DFT results

LiLa2AuO2Se2 [P-4m2]
functional: MACE-MPA-0 (machine-learned potential)
average volume per atom: 19.4 Å³ per atom

Cu3MoN4 [Pmn21]
functional: PET-OMat-S (machine-learned potential)
polycrystalline shear modulus in the Voigt-Reuss-Hill approximation: 28.27 GPa
Young's modulus (Voigt–Reuss–Hill average): 79.61 GPa
ν_H: 0.408
isotropic aggregate V_P: 5.447 km s⁻¹
transverse sound velocity v_t of the polycrystalline aggregate: 2.147 km s⁻¹
Debye temperature derived from elastic moduli: 320.1 K

Ag2GaBTe4 [I-4]
functional: optB88-vdW
remark: doubtful: it includes the strain energy of another functional's geometry
enthalpy of formation: -0.01 eV/atom

HfNF [R-3m]
functional: GGA-PBEsol
bulk elastic modulus: 191 GPa

Ag2SiS3 [Cmc21]
functional: r2SCAN meta-GGA
theoretical E_gap: 1.69 eV

ordered In0.25Ga0.75P [Amm2]
functional: PET-OMAD-S+D3(BJ) (machine-learned potential)
enthalpy of formation: -0.30 eV/atom

CsN3 [P4/mmm]
functional: DD-r²SCANH
theoretical E_gap: 6.78 eV

AgSbSe [Pmn21]
functional: GGA-PBEsol
enthalpy of formation: -0.04 eV/atom

Na2RuO2Cl4 [I4/mmm]
functional: GGA-PBEsol
remark: doubtful
m_h* (harmonic average over directions): 2.084 m₀

Sb4Te4Se3S [P1]
functional: GGA-PBEsol
bulk elastic modulus: 21 GPa

TlInBi2S4 [R-3m], 1 + 1 superlattice
functional: mBEEF
CBM effective mass: 0.19 m₀

Cs2SrCaH6 [Fm-3m]
functional: HSE06 hybrid DFT
theoretical E_gap: 4.09 eV

cubic perovskite SrSiO3, uniaxial [110] strain of -0.8%
functional: GGA-PBEsol
theoretical lowest direct bandgap: 3.634 eV

KBa2SbO5 [Immm]
functional: GGA-PBEsol
Debye temperature derived from elastic moduli: 293.5 K

ZrAuAl5 [P4/mmm]
functional: GGA-PBEsol
bulk elastic modulus: 106 GPa

NbTiC [P4/nmm]
functional: optB86b-vdW
density of states within about 0.2 eV of the Fermi energy: 0.751 states/eV per atom

Mg4GeS5 [I4]
functional: vdW-DF-cx
remark: doubtful: it includes the strain energy of another functional's geometry
enthalpy of formation: -1.35 eV/atom

Ti2VSi3 [Amm2]
functional: TPSS
density of states within about 0.2 eV of the Fermi energy: 0.625 states/eV per atom

quaternary Heusler VFeCoSi, at the lattice parameters of VFeCoGa
functional: TASK
remark: doubtful
net spin moment: 0.49 μ_B/atom
measured: VFeCoSi (alloy, Fm-3m): saturation moment per atom 0.525 μB (film, 10 K, saturation magnetisation)

Rb4H3Cl [Pm-3m]
functional: HSE06 hybrid DFT
remark: doubtful: it includes the strain energy of another functional's geometry
mixing enthalpy with respect to Fm-3m RbCl and Fm-3m RbH: 25.11 meV per atom

SrLaAsS [R3m]
functional: r2SCAN meta-GGA
softest optical mode frequency at q = 0 (negative if unstable): 95.20 cm^-1
mean high-frequency relative permittivity: 7.525
isotropically averaged refractive index n(λ → ∞): 2.743

alpha-PbBiVO5, -1.5% [001] uniaxial strain, lateral dimensions fixed
functional: r2SCAN meta-GGA
average nearest-neighbor distance ⟨d_NN⟩: 1.900 Å
shortest center-to-vertex distance in the O coordination polyhedron: 1.688 Å
longest O–X distance (X = first-shell neighbor): 2.247 Å

AgIn2BiI6 [R3]
functional: HSE06 hybrid DFT
mass per unit volume: 5.118 g/cc
average nearest-neighbor distance ⟨d_NN⟩: 3.121 Å
cell parameter a: 8.364 Å
lattice constant c: 21.02 Å
mean distance between the silver site and the 6 closest atoms: 3.072 Å

Y6PdPtAg4 [I4/mmm]
functional: MACE-MPA-0 (machine-learned potential)
bulk elastic modulus: 70 GPa